Formula; Space group; Case; measured; Method; Remark; Ionization potential [eV]
ZnHgSTe; P3m1; (11-20) surface, 6.5 Å film; -; HSE06+D3(BJ); -; 6.16
rhombohedral NaAgClBr(112̄0) surface; R3m, no. 160; 6.1 Å film; -; GGA-PBEsol; -; 5.28
InGaSSe; R3m; sheet, 1 layer; -; rev-vdW-DF2; doubtful; 6.08
trigonal ordered Cd₀.₅Hg₀.₅S(112̄0) surface; P3m1, no. 156; 6.3 Å film; -; LDA; -; 6.17
orthorhombic niobium nitride (Nb₃N₅); Cmcm, no. 63; (001) surface, 10.3 Å film; -; PW91; -; 4.61
ZrOSe; P4/nmm; (100) surface, 3.6 Å film; -; GGA-PBEsol; -; 5.66
tetragonal Pb₃STe₂(100) surface; I4/mmm, no. 139; 8.9 Å film; -; GGA-PBEsol; -; 4.72
rhombohedral InBP₂(112̄0) surface; R3m, no. 160; 3.6 Å film; -; GGA-PBEsol; -; 5.41
CuNbO3; C2/m; (100) surface, 10.2 Å film; -; HSE; -; 6.30
rock-salt calcium selenide(110) surface; -; 10.4 Å film; -; GGA-PBEsol; -; 4.27
RbAuS; Cmcm; (100) surface, 9.9 Å film; -; PBEsol+D3(BJ); -; 4.22
molybdenum sulfide selenide (MoSeS); -; ultrathin sheet; -; LDA; -; 5.81
Cs4RbF5; C2/m; (010) surface, 6.4 Å film; -; GGA-PBE; -; 4.93
monoclinic Ga₃Te₂Se; Cm, no. 8; ultrathin sheet, 1 layer; -; r2SCAN+rVV10; -; 5.36
TlPbI3; Cmcm; (110) surface, 4.4 Å film; -; GGA-PBEsol; -; 6.05
Au2O3; Fdd2; (010) surface, 6.5 Å film; -; GGA-PBEsol; -; 6.19
rhombohedral Al₄P₂AsSb(112̄0) surface; R3m, no. 160; 10.0 Å film; -; GGA-PBEsol; -; 5.01
Mg2ZnSTe2; P3m1; (11-20) surface, 6.5 Å film; -; HSE06@PBE; -; 6.19
ordered Sb₂Se₁.₅S₁.₅; -; ultrathin sheet; -; HSE; doubtful; 5.51
orthorhombic bismuth phosphate (BiPO₄); Cmcm, no. 63; (001) surface, 10.8 Å film; -; GGA-PBEsol; -; 7.29
GaSe; P-6m2; sheet, 1 layer; GaSe (P-6m2): ionisation energy = 5.4 eV (ultraviolet photoemission in ultrahigh vacuum); HSE06@PBE; -; 6.29
monoclinic potassium lanthanum palladium oxide (KLaPdO₃); C2/m, no. 12; (100) surface, 19.6 Å film; -; GGA-PBE; -; 2.90
orthorhombic WMoSTe₃; Pmc2₁, no. 26; ultrathin sheet, 2 layers; -; LDA; doubtful; 4.50
anhydrite (calcium sulfate); -; (001) surface, 7.0 Å film; -; r2SCAN+D3(BJ); -; 7.49
tetragonal tin lead sulfide (SnPbS₂); P4/mmm, no. 123; (110) surface, 5.8 Å film; -; GGA-PBE; -; 4.23
trigonal PtSeTe(112̄0) surface; P3m1, no. 156; 3.9 Å film; -; GGA-PBEsol; doubtful; 4.35
1T-SnSSe; -; ultrathin sheet, 3 layers; -; r2SCAN+D3(BJ); doubtful; 6.65
wurtzite zinc oxide(101̄0) surface; -; 5.7 Å film; ionisation energy = 8 eV ((10-10) face); GGA-PBEsol; -; 6.09
SnPt2S2Se4; C2; sheet, 1 layer; -; rev-vdW-DF2; -; 6.16
rhombohedral ordered Cd₀.₅Zn₀.₅Se(112̄0) surface; R3m, no. 160; 16.8 Å film; -; RPBE; -; 5.58
Ba2Sn; Pnma; (010) surface, 11.1 Å film; -; HSE; -; 2.52
α-tin(110) surface; -; 11.7 Å film, hydrogen-capped; -; GGA-PBE; -; 4.53